Computed values

When M'-type yttrium tantalate (biaxially strained by -0.5% in the (010) plane) is calculated with HSE06+BSE, the electron–hole binding energy of the lowest direct excitonic state is 1.137 eV, the EX (lowest bright state) is 5.466 eV and the n_BSE(589 nm) is 2.186.
When Ti2NbSi2 (P4/mbm, tetragonal) (+1.5% [110] uniaxial strain) is calculated with r2SCAN, the a is 6.742 Å, the lattice parameter c is 3.399 Å, the ρ is 5.265 g cm⁻³, the average nearest-neighbor distance is 2.513 Å, the minimum distance from Nb to its nearest neighbors is 2.649 Å and the d_max from Nb to its first coordination shell is 2.676 Å.
When RhAg4 (I4/m) (+1.2% uniaxial strain along [001]) is calculated with HSE06 (remark: without LO-TO splitting), the maximum zone-center phonon frequency (no LO-TO splitting) is 167 cm^-1.
We ran N12 on SrCaBi2O6 (R3) and found that its harmonic average of the effective mass of holes over crystal directions is 2.671 m_0, its modulus of rigidity (Hill average) is 43.51 GPa, its E_Hill is 112.1 GPa, its second-order elastic constant C11 is 168.3 GPa, its second-order elastic constant C12 is 84.73 GPa and its second-order elastic constant C13 is 54.25 GPa.
We ran HSE06 on Ag2CdSiSSe3 (Cm, monoclinic) (+2% equibiaxial strain in (001), other strain components zero) and found that its calculated electronic band gap is 1.35 eV.
We ran vdW-DF3-opt1 on Sr4Ir4CdInSi2 (I4mm, tetragonal) and found that its cell volume per atom is 23.6 Å^3/atom.
We ran HSE06 on Mg2AgGaTe4 (I-42m, tetragonal) (+4.5% [001] uniaxial strain) and found that its calculated electronic band gap is 2.06 eV.
We ran LMBJ on chalcopyrite copper aluminum disulfide (biaxially strained by +1.5% in the (110) plane) and found that its calculated electronic band gap is 2.37 eV. As measured, unstrained CuAlS2 (I-42d) has a band gap of 3.58 eV (single crystal, A exciton series limit, low temperature, exciton reflectivity).
We ran HSE06 on ordered Cd0.25Zn0.75S (R3m, rhombohedral) (at 3 GPa) and found that its cell volume per atom is 20.5 Å^3/atom.
When Pb6SSe5 (C2/m, monoclinic) is calculated with HISS, the cell volume per atom is 28.6 Å^3/atom.
We ran PBEsol on NbNi4 (I4/m, tetragonal) and found that its cell volume per atom is 11.6 Å^3/atom.
When Ti3Zn2Ga (P4/mmm, tetragonal) is calculated with LDA (VWN), the density of states within about 0.2 eV of the Fermi energy is 0.988 states/eV per atom.
When In2SiO (I-42d, tetragonal) is calculated with r2SCAN, the density of states within about 0.2 eV of the Fermi energy is 0.085 states/eV per atom.
We ran r²SCAN+D3(BJ) on MoSSe (Cm, monoclinic) and found that its a is 12.81 Å, its lattice parameter b is 3.237 Å, its lattice parameter c is 5.592 Å, its ρ is 5.973 g cm⁻³, its average nearest-neighbor distance is 2.438 Å and its Mo–neighbour distance averaged over the 6 closest atoms is 2.463 Å.
We ran r2SCAN on lithium arsenate (I-42m, tetragonal) (remark: without LO-TO splitting) and found that its maximum zone-center phonon frequency (no LO-TO splitting) is 801 cm^-1. In experiments on Li3AsO4 (Pnma), the highest zone-centre phonon is 888 cm⁻¹ (powder, infrared absorption).
We ran PBEsol+D3(BJ) on dicopper tin trisulfide (Imm2, orthorhombic) (biaxially strained by +2% in the (001) plane) and found that its calculated electronic band gap is 0.00 eV.
We ran HSE06 on Pb2CdSnTe4 (R3m, rhombohedral) (ε = +2% along [0001], all other strain components zero) and found that its calculated electronic band gap is 0.62 eV.
When TaWCr2 (Fm-3m) is calculated with r2SCAN, the density of states within about 0.2 eV of the Fermi energy is 0.591 states/eV per atom, the average Fermi velocity is 5.017 10⁵ m/s, the modulus of rigidity (Hill average) is 107.5 GPa, the E_Hill is 284.8 GPa, the second-order elastic constant C11 is 482.7 GPa and the second-order elastic constant C12 is 163.6 GPa.
We ran HSE06 on B4N2PAs (P3m1, trigonal) (shear strain of +1.5% between the [11-20] and [0001] directions) (remark: doubtful) and found that its calculated electronic band gap is 0.37 eV.
When magnesium carbonate (P321, trigonal) (-1% [0001] uniaxial strain) is calculated with r2SCAN, the cell volume per atom is 9.3 Å^3/atom. As measured, unstrained MgCO3 (R-3c) has a volume of 9.31 Å³/atom (diffraction).
We ran r²SCAN+SOC on Ag2ZnSiS2Se2 (C2, monoclinic) and found that its cell volume per atom is 22.3 Å^3/atom.
We ran HSE06 on cesium calcium iodide (Cmcm, orthorhombic) (at the lattice parameters of CsPbI3) and found that its lowest zone-center optical phonon frequency (negative if imaginary) is 27.24 cm^-1.
When IrIn6 (P4/mmm, tetragonal) (at 4 GPa) is calculated with r²SCAN+SOC (remark: doubtful), the density of states within about 0.2 eV of the Fermi energy is 0.450 states/eV per atom.
We ran r2SCAN on SrAlSnH (P3m1, trigonal) and found that its a is 4.494 Å, its lattice parameter c is 5.126 Å, its ρ is 4.340 g cm⁻³ and its average nearest-neighbor distance is 2.187 Å.